C2H10N2OS3W (P21/c): theory against experiment

### Volume
| source | value | notes |
|---|---|---|
| r2SCAN+D3(BJ) | 11.36 Å³/atom | calculated |
| rVV10 | 11.53 Å³/atom | calculated |
| r2SCAN+rVV10 | 11.33 Å³/atom | calculated |
| HSE06+D3 | 11.58 Å³/atom | calculated |
| lab | 11.75 Å³/atom | 293 K, diffraction |